Calculated properties

| Crystal | Symmetry | Case | Theory | Remark | Result | lab value |
|---|---|---|---|---|---|---|
| Sc3InAl2N6 | P4mm | +1.6% biaxial strain in the (001) plane | PBE0 | - | calculated band-gap energy 2.3 eV | - |
| tetragonal TiZrPb₂O₆ | No. 99 | +1% biaxial strain in the (001) plane, other dimensions held | LDA | - | hole effective mass (harmonic mean over directions) 0.514 mₑ; E(ε) − E(0) 2.438 meV per atom; mean in-plane stress σ∥ (positive = tensile) 3.388 GPa | - |
| GeBi2Te4 | - | sheet | optB88-vdW | doubtful | electron affinity χ 5.0 eV | - |
| tetragonal Ni₂Ta | No. 139 | +2.25% biaxial strain in the (100) plane | r²SCAN | - | lowest Γ-point phonon frequency excluding acoustic modes (imaginary reported as negative) 169.4 1/cm | - |
| orthorhombic TaSbO₅ | No. 47 | - | PBEsol | without LO-TO splitting | highest optical phonon frequency at Γ 982 1/cm | - |
| tetragonal Ta₃Ge₅ | No. 123 | - | r²SCAN | - | cell volume per atom 17 A^3/atom | - |
| rhombohedral GeTe | - | - | PBEsol0 | - | calculated smallest direct gap 1.619 eV | - |
| monoclinic Sb₂SeTe₂ | No. 12 | +1.5% biaxial strain in the (001) plane | PBEsol | - | longest Te–neighbour distance in the first coordination sphere 3.191 Å; strain perpendicular to the (001) plane -1.194 % | - |
| CoF2 | P42/mnm | -1.6% biaxial strain in the (001) plane | PBEsol | - | unit-cell edge length a 4.542 Å; c 3.237 Å; calculated density 4.821 g cm⁻³; mean nearest-neighbour (NN) spacing 1.956 Å; shortest bond length from Co to its first coordination sphere 1.956 Å; longest Co–neighbour distance in the first coordination sphere 2.048 Å | unstrained CoF2 (rutile, P42/mnm): a = 4.695, c = 3.177 Å; unstrained CoF2 (tetragonal, P42/mnm): density = 4.46 g/cm³ |
| HfZr2NbO8 | Pmm2 | +3.6% biaxial strain in the (001) plane | PBE | - | unit-cell edge length a 3.729 Å; lattice constant b 3.730 Å; c 10.29 Å; calculated density 6.749 g cm⁻³; mean nearest-neighbour (NN) spacing 2.102 Å; shortest bond length from O to its first coordination sphere 2.084 Å | - |
| tetragonal TaNaSO₂ | No. 123 | +1% biaxial strain in the (110) plane | PW91 | - | calculated smallest direct gap 1.253 eV | - |
| Ca2CuO2Br2 | - | sheet, +2.4% biaxial strain in its plane | PBE | - | mean density of states in a window of roughly ±0.2 eV centred on EF 0.150 states/eV per atom; E(ε) − E(0) 11.80 meV per atom; avg. in-plane σ2D (tension > 0) 3.544 N/m | - |
| Li3Sb | Fm-3m | on the lattice of Li3Bi | PBE | - | calculated smallest direct gap 1.869 eV | Li3Sb (Fm-3m): smallest direct gap = 3.1 eV (film, optical) |
| WCu | P4/mmm | - | LAK | - | mean density of states in a window of roughly ±0.2 eV centred on EF 0.806 states/eV per atom; ⟨vF⟩ 4.694 10⁵ m/s | - |
| Fe2P-type BaCl₂ | - | - | PET-OMAD-S+D3(BJ) (machine-learned potential) | - | cell volume per atom 27 A^3/atom | BaCl2 (Fm-3m): volume = 32.95 Å³/atom (diffraction) |
| orthorhombic HgZnSTe | No. 25 | +3% shear strain between [100] and [001] | Stillinger-Weber (force field) | without LO-TO splitting | highest optical phonon frequency at Γ 419 1/cm | - |
| hexagonal TlZn₃PAs₂ | No. 187 | -0.5% biaxial strain in the (0001) plane | WC | - | calculated band-gap energy 0.0 eV | - |
| hexagonal BN | - | +2% uniaxial strain along [11-20] | GW (G₀W₀@PBE) | - | calculated band-gap energy 5.0 eV | unstrained BN (hexagonal, P63/mmc): band gap = 6.4 eV (approximate) |
| orthorhombic AlIn₃Sb₄ | No. 25 | +0.75% biaxial strain in the (100) plane | PBE0 | - | calculated band-gap energy 1.4 eV | - |
| wurtzite CdSe | - | +2.25% shear strain between [11-20] and [1-100] | PBE | - | lowest Γ-point phonon frequency excluding acoustic modes (imaginary reported as negative) 33.79 1/cm | - |
| α-MoTe₂ | - | +1.5% biaxial strain in the (0001) plane, other dimensions held | rev-vdW-DF2 | - | hole effective mass (harmonic mean over directions) 1.345 mₑ; E(ε) − E(0) 5.246 meV per atom; mean in-plane stress σ∥ (positive = tensile) 2.228 GPa | - |
| monoclinic CoLiF₄ | No. 14 | no spin | PBE | - | cell volume per atom 10 A^3/atom | CoLiF4 (P21/c): volume = 10.65 Å³/atom (diffraction) |
| LuScAl2O6 | Imm2 | on the lattice of LaScAl2O6 | PBEsol | - | lowest Γ-point phonon frequency excluding acoustic modes (imaginary reported as negative) -75.84 1/cm; average ε∞ 4.406; mean long-wavelength refractive index 2.099 | - |
| tetragonal TiNbSr₂O₆ | No. 87 | - | r²SCAN | doubtful: it includes the strain energy of another functional's geometry | heat of formation -3.3 eV atom⁻¹ | - |